DFT results

| Compound | Symmetry | System | expt. | Theory | Result |
|---|---|---|---|---|---|
| BaGeAs₂O₈ | C2/m | - | - | HSE06 | calculated minimum direct energy gap 5.062 eV; 50th-percentile optical transition energy 12.26 eV |
| La2Zr2O7 | C2/m | +3% biaxial strain in the (001) plane | - | PBEsol | calculated minimum direct energy gap 4.052 eV |
| Te₂SeSO₈ | Cm | -2.4% uniaxial strain along [100], other dimensions held | - | mBEEF | calculated minimum direct energy gap 3.577 eV |
| SiO₂ | P1 | - | SiO2 (P42/mnm): optical gap 8.75 eV (single crystal, 290 K, optical absorption threshold) | TM | calculated minimum direct energy gap 5.803 eV |
| Rb₂InBiBr₆ | R3 | - | - | HSE06 | calculated minimum direct energy gap 2.264 eV; harmonic average of the effective mass of holes over crystal directions 0.262 m₀ |
| pyrite-type SiN₂ | - | +2.4% uniaxial strain along [001], other dimensions held | - | HSE06 | calculated minimum direct energy gap 7.222 eV; E(ε) − E(0) 9.413 meV per atom; axial stress under uniaxial loading (tensile positive) 17.29 GPa |
| Zn₃Y₂O₆ | R3m | - | - | HSE06 | calculated minimum direct energy gap 3.098 eV |
| Ga₃B₅N₇P | P3m1 | - | - | HSE06 | calculated minimum direct energy gap 2.021 eV |
| MoSe₂ | P6̄m2 | at 1.5 GPa | MoSe2 (P63/mmc) at ambient pressure: smallest direct gap 1.57 eV (300 K, A exciton transition energy, exciton binding not added) | revTPSS | calculated minimum direct energy gap 1.610 eV |
| C₅H₁₂O₄ | I4̄ | at 4 GPa | - | HSE06+D3 | calculated minimum direct energy gap 7.133 eV; harmonic average of the effective mass of holes over crystal directions 2.072 m₀ |
| ZnWO₄ | I4₁/a | - | - | HSE06 | calculated minimum direct energy gap 3.823 eV |
| Mg₄Hg₄S₇Se | P3m1 | - | - | HSE06 | calculated minimum direct energy gap 1.471 eV; harmonic average of the effective mass of holes over crystal directions 0.450 m₀ |
| Sn₃SiS₄Se₄ | P2/m | +0.75% biaxial strain in the (100) plane | - | HSE06+D3 | calculated minimum direct energy gap 1.806 eV; E(ε) − E(0) 1.283 meV per atom; direction-averaged in-plane stress σip (positive for tension) 1.155 GPa |
| YTiTaO₆ | P3̄1c | - | - | WC | calculated minimum direct energy gap 3.403 eV |
| antiperovskite Sr₃GeO | Pnma | +0.75% biaxial strain in the (001) plane | - | HSE06 | calculated minimum direct energy gap 0.874 eV |
| Pb5Mg2Se2Te5 | R3m | +1.5% biaxial strain in the (0001) plane, other dimensions held | - | PBEsol | calculated minimum direct energy gap 0.497 eV |
| BaHfSb₂O₈ | C2/m | +1.5% biaxial strain in the (001) plane, other dimensions held | - | HSE06 | calculated minimum direct energy gap 4.324 eV; E(ε) − E(0) 2.641 meV per atom; direction-averaged in-plane stress σip (positive for tension) 1.925 GPa |
| Al₄CO₄ | Cmc2₁ | +6.75% shear strain between [010] and [100] | - | DD-RSH-CAM | calculated minimum direct energy gap 6.504 eV; 50th-percentile optical transition energy 12.17 eV |
| Sn₃Zr₂SSe₉ | P3m1 | - | - | HSEsol | calculated minimum direct energy gap 1.549 eV |
| BaCaGeS₄ | P2₁/m | -3% uniaxial strain along [100] | - | LDA | calculated minimum direct energy gap 2.422 eV |
| GaAl₅P₄As₂ | Cm | -1% biaxial strain in the (001) plane | - | HSE06@PBE | calculated minimum direct energy gap 2.337 eV |
| HfZrGeO6 | I4mm | - | - | HSE06 | calculated minimum direct energy gap 1.831 eV |
| B-type Y₂O₃ | - | +4.5% biaxial strain in the (010) plane, other dimensions held | unstrained Y2O3 (cubic, Ia-3): band gap 5.6 eV | HSE06 | calculated minimum direct energy gap 5.516 eV |
| hexagonal La2O2S | P-3m1 | +4.5% biaxial strain in the (0001) plane, other dimensions held | - | LDA | calculated minimum direct energy gap 3.282 eV |